Calculated properties

r²SCAN predicts that orthorhombic PbHg₂SeTe₂ (#44) has a volume of 37.1 Å³ per atom.
PET-OMat-S (machine-learned potential) gives orthorhombic ZrPtSi₄ (#38) (remark: doubtful: it relaxed to a cell whose proportions differ from the given one's by over 8%) a volume of 15.6 Å³ per atom.
MACE-MPA-0 (machine-learned potential) predicts that tetragonal Ti₂PdZn (#123) (+1% biaxial strain in the (001) plane) has a lowest optical phonon at the zone centre (negative if imaginary) of 113.0 cm⁻¹.
PBE predicts that B2 NiMn (Pm-3m) has a density of states within about 0.2 eV of the Fermi level of 0.713 states/eV per atom, a mean Fermi velocity of 3.937 10⁵ m/s, a spin polarisation near the Fermi level of -48.65 % and a largest spin moment on one atom of 3.865 μB.
MS2 gives Nb2Cd3P4 (P-43m) (on the lattice of Nb2Cd3As4) a density of states within about 0.2 eV of the Fermi level of 0.678 states/eV per atom.
PBE gives cubic NbAu₇ (#229) (on the lattice of FeAu7) a density of states within about 0.2 eV of the Fermi level of 1.374 states/eV per atom.
PBE predicts that rhombohedral ordered AlP₀.₅Sb₀.₅ (#160) has a computed smallest direct gap of 0.378 eV.
PBE+D3(BJ) gives GeSiC2 (P-6m2) (+1.5% biaxial strain in the (0001) plane) (remark: doubtful) a strain normal to the (0001) plane of 0.119 %.
r²SCAN predicts that cubic Sr₂HfFeO₆ (#225) (no spin) (remark: doubtful) has a density of states within about 0.4 eV of the Fermi level of 0.619 states/eV per atom.
r²SCAN predicts that monoclinic TiNbCN (#8) (-1.5% biaxial strain in the (001) plane) has a lattice constant a of 13.30 Å, a lattice constant b of 3.037 Å, a lattice constant c of 6.244 Å, a density of 6.767 g/cm³, a mean distance to the nearest neighbour of 2.133 Å and a shortest distance from Ti to its first shell of neighbours of 2.096 Å.
PBE gives orthorhombic InAg₃O₂ (#51) (remark: without LO-TO splitting) a highest zone-center phonon frequency of 507 cm⁻¹.
PBE predicts that monoclinic TaNbO₅ (#11) (-3.6% uniaxial strain along [010]) has a computed smallest direct gap of 2.772 eV.
vdW-DF-cx gives Ti2Cl3I3 (Pm) (+0.75% uniaxial strain along [010]) (remark: doubtful: so small a gap may close between the k-points) a computed band gap of 0.04 eV.
Stillinger-Weber (force field) gives Hg5SSe4 (R3m) (-2% uniaxial strain along [0001]) a volume of 27.3 Å³ per atom.
PET-MAD-S 1.6 (machine-learned potential) predicts that La-123 (La-123) (+1% biaxial strain in the (001) plane) has a volume of 13.9 Å³ per atom.
r²SCAN+rVV10 predicts that an atomically thin sheet of GeSb₂Se₂Te₂ has a mean in-plane Young's modulus of the sheet of 87.75 N/m.
PBE gives orthorhombic GeBi₂Se₂Te₂ (#44) a volume of 32.2 Å³ per atom.
PET-OMat-S (machine-learned potential) predicts that tetragonal ordered ZnS₀.₅Se₀.₅ (#115) (+2.25% biaxial strain in the (001) plane) has a volume of 22.3 Å³ per atom.
rSCAN predicts that monoclinic WSeTe (#6) (remark: doubtful: it includes the strain energy of another functional's geometry) has a formation energy of -0.29 eV per atom.
r²SCAN gives tetragonal lead titanate (-1.6% uniaxial strain along [110]) (remark: without LO-TO splitting) a highest zone-center phonon frequency of 737 cm⁻¹. In the lab, unstrained PbTiO3 (tetragonal perovskite, P4mm) shows a highest zone-centre phonon of 626.8 cm⁻¹ (ceramic, 300 K, unpolarised Raman).
HSE06 predicts that orthorhombic ScGa₂N₃ (#44) has a computed smallest direct gap of 3.836 eV.
HSE06@PBE predicts that bismoclite (BiOCl) (P4/nmm) has a computed band gap of 3.60 eV. Measurements on it find a band gap of 3.36 eV (tetragonal matlockite, powder, UV-vis diffuse reflectance).
HSE06 gives raspite (lead tungstate) (#14) (+1% uniaxial strain along [100], other dimensions held) a computed smallest direct gap of 3.699 eV. Measurements on unstrained PbWO4 (P21/c) find an optical gap of 3.75 eV (6 K, exciton band from reflectance with Kramers-Kronig analysis).
AM05 predicts that orthorhombic Zr₃N₂O₃ (#36) (-1.5% biaxial strain in the (001) plane) has a computed smallest direct gap of 2.808 eV.
WC gives zinc-blende ZnS (+2% uniaxial strain along [111]) an energy relative to the unstrained cell of 2.842 meV/atom and a uniaxial stress, positive in tension of 2.349 GPa.
PBEsol predicts that hexagonal Ti₃Co₃Ge₂Si (#174) (+1.5% biaxial strain in the (10-10) plane) has a lattice constant c of 3.785 Å, a density of 6.841 g/cm³, a mean distance to the nearest neighbour of 2.408 Å, a shortest distance from Si to its first shell of neighbours of 2.284 Å, a longest distance from Si to its first shell of neighbours of 2.591 Å and a strain normal to the (10-10) plane of -1.256 %.
PET-OMAD-S (machine-learned potential) predicts that orthorhombic In₇PAs₃Sb₃ (#44) (remark: without LO-TO splitting) has a highest zone-center phonon frequency of 282 cm⁻¹.
PBEsol predicts that orthorhombic ordered Cd₀.₁₂₅Zn₀.₈₇₅O (#38) has a formation energy of -1.39 eV per atom.
PBEsol gives cuprite (cuprous oxide) a shear modulus (Hill average) of 5.58 GPa, a Young's modulus (Hill average) of 16.51 GPa and an elastic constant C44 of 4.62 GPa. Experimentally, it has a shear modulus of 10.35 GPa (Cu2O type, Hill average from single-crystal elastic constants, ultrasonic pulse), a Young's modulus of 30.12 GPa (cuprite) and a C44 of 12.1 GPa (pulse-echo).
PBE+D3(BJ) predicts that AgO4I (I-42m) (+1% biaxial strain in the (001) plane) (remark: without LO-TO splitting) has a highest zone-center phonon frequency of 762 cm⁻¹.
PBEsol predicts that monoclinic ordered GaAs₀.₇₅Sb₀.₂₅ (#8) (+0.5% biaxial strain in the (001) plane) has a volume of 24.3 Å³ per atom.
rev-vdW-DF2 predicts that purple plague (AuAl₂) (#225) (at 4 GPa) has a density of states within about 0.2 eV of the Fermi level of 0.301 states/eV per atom and a mean Fermi velocity of 10.89 10⁵ m/s.